GGA-PBEsol predicts that rhombohedral CCaN$_2$ (R$\bar{3}$m) (remark: without LO-TO splitting) has a highest phonon wavenumber at q = 0 (without LO–TO splitting) of 2074 cm-1. Experiment gives it a highest zone-centre phonon of 2031 cm⁻¹ (powder, IR absorption).

PET-OMAD-S (machine-learned potential) predicts that Ba3Zn2Cd (P-3m1) has a modulus of rigidity (Hill average) of 14.26 GPa, a Young's modulus E in the Hill approximation of 35.46 GPa, a Γ-point frequency of the computational cell's topmost phonon branch of 98.18 cm-1, a mixing energy relative to BaCd and BaZn in the Pm$\bar{3}$m structure of 5.419 meV/atom, a ν$_H$ of 0.243 and a longitudinal wave speed c$_L$ in a polycrystal of 2.779 km/s.